First-principles data

Calculations on gallium aluminum fluoride (GaAlF6) [Imma, #74] with HSE06 yield a lattice thermal conductivity along the most conductive direction at room temperature from the Boltzmann transport equation with HSE06 of 9.31 W/(m K).
With r2SCAN, Reuss's bound at 300 K, we obtain for Co [Fm-3m] a bulk modulus in the Reuss approximation at room temperature from the r2SCAN meta-GGA of 200.9 GPa. In experiments on it, the bulk modulus is 182 GPa (300 K).
Calculations on CuAlGeSiN4 [Pc, #7] with r2SCAN, of the electrons alone, at long wavelengths yield an optical index n of 2.315 and a birefringence of 0.018.
Calculations on calcium tantalum nitride (CaTaN2) [R-3m, #166] with r²SCAN yield a volume per atom of 12.0 A^3/atom.
Calculations on TaNiGa [P63/mmc] with r²SCAN yield a bulk modulus B of 200 GPa.
Calculations on Si6O9N2 [R-3c, #167] with HSE06 yield a calculated band-gap energy of 6.90 eV.
Calculations on the (310) surface of Hg3Te2I2 [I213] with r2SCAN+rVV10 (remark: perhaps lowered by a distortion) yield a surface formation energy of 0.31 J/m^2.
With r²SCAN, we obtain for PtGe2P2 [P2_1/c, #14] a bulk modulus B of 125 GPa.
Calculations on SiC [R-3m] (temperature: 900, bands: hse06, doping: 19) with Boltzmann transport at a constant relaxation time (r2SCAN's bands fitted to HSE06's, with spin-orbit coupling) yield a thermoelectric power from the band structure alone for 10¹⁹ electrons/cm³ at 900 K of -533 uV/K, a m*_cond (10¹⁹ electrons/cm³, 900 K) of 0.40 m₀, an electron Fermi-surface complexity factor (carrier density 10¹⁹ cm⁻³, T = 900 K) of 12.1, an n-type PF_max (900 K, τ = 10 fs) of 159.7 μW/(cm K²), a peak thermoelectric power factor (PF) for electrons along the most favorable axis at 900 K with a constant relaxation time of 10 fs of 217.5 μW/(cm K²) and a ratio of the maximum n-type power factor along the best axis to the worst-axis power factor at the same carrier concentration and 900 K of 4.9.
With r2SCANh, we obtain for barium zirconium oxide (BaZrO3) [Pm-3m, #221] a high-frequency dielectric constant of 4.28, a lowest zone-centre optical mode frequency of 28 1/cm and a top of the phonon spectrum at Γ with the LO–TO correction applied of 811 1/cm.
With r²SCAN, we obtain for strontium magnesium zinc oxide (SrMgZn2O4) [Cm, #8] an E_form of -2.19 eV atom⁻¹.
With r²SCAN, we obtain for gallium chromium oxide (GaCrO3) [R3c, #161] an E_form of -2.24 eV atom⁻¹.